Calculated properties

| compound | symmetry | system | theory | remark | result | experimental value |
|---|---|---|---|---|---|---|
| β-Si₃N₄ | P6₃/m | initial symmetry P63/m | DFT-PBEsol | - | formation energy from the elements -1.26 eV per atom | formation enthalpy -828 kJ/mol (powder, 298.15 K, fluorine combustion calorimetry) |
| CdHgAsI | R3m | - | PET-MAD-S 1.6 (machine-learned potential) | - | average volume per atom 33.8 A^3/atom | - |
| indium gallium aluminum antimonide (In₂GaAlSb₄) | P4̄m2 | uniaxial strain ε = +2% along [001] | PBE0 | - | calculated min. direct gap 1.256 eV | - |
| ScY₂O₄Cl | P4/mmm | - | SevenNet-0 (machine-learned potential) | - | average volume per atom 16.2 A^3/atom | - |
| FeBC | P63mc | on the lattice of OsBC | LAK | - | electronic density of states near the Fermi level (within about 0.2 eV) 0.142 states/eV per atom; spin polarization near the Fermi level -85.60 %; largest local spin magnetic moment μ_spin 3.085 Bohr magnetons | - |
| CdSe | P3221 | - | PET-MAD-S 1.6 (machine-learned potential) | - | average volume per atom 25.5 A^3/atom | CdSe (P63mc): volume 28.05 Å³/atom (diffraction) |
| ordered InP₀.₅As₀.₅ | P4̄m2 | under biaxial strain of +2.4% in the (001) plane | GFN1-xTB (tight binding) | - | E(ε) − E(0) 5.715 meV atom⁻¹; direction-averaged in-plane stress σip (positive for tension) 1.396 GPa | - |
| In₃P₂As | I4̄m2 | - | PET-OMat-S (machine-learned potential) | - | average volume per atom 27.5 A^3/atom | - |
| MnPtSe2 | P-3m1 | - | DFT-PBE | doubtful | density ρ 9.057 g/cm^3 | - |
| PbSnO3 | Pm-3m | on the lattice of PbTiO3 | DFT-PBE | - | calculated band gap 2.94 eV | unstrained PbSnO3 (Fd-3m): band gap 2.8 eV (powder, UV-vis diffuse reflectance) |
| Zn2As2O7 | C2/m | +2% biaxial strain in the (010) plane | DFT-r2SCAN | - | average volume per atom 12.1 A^3/atom | unstrained Zn2As2O7 (C2/c): volume 12.13 Å³/atom (240 K, diffraction) |
| vanadium cobalt palladium silicide (VCo₂PdSi₂) | P2₁/m | - | SevenNet-l3i5 (machine-learned potential) | - | bulk modulus K 190 GPa | - |
| L10 NiFe | P4/mmm | - | DFT (LDA) | - | average volume per atom 10.3 A^3/atom | volume 11.49 Å³/atom (diffraction) |
| TaNbC2 | Imm2 | - | PET-MAD-S 1.6 (machine-learned potential) | - | bulk modulus K 231 GPa | - |
| Pt3Fe2Ni5 | P4/mmm | on the lattice of Mn3Fe2Ni5 | DFT-PBEsol | - | magnetic moment per atom 0.81 μB per atom | - |
| Ta-Al compound TaAl₅ | P3̄m1 | - | DFT-PBE | - | electronic density of states near the Fermi level (within about 0.4 eV) 0.471 states/eV per atom | - |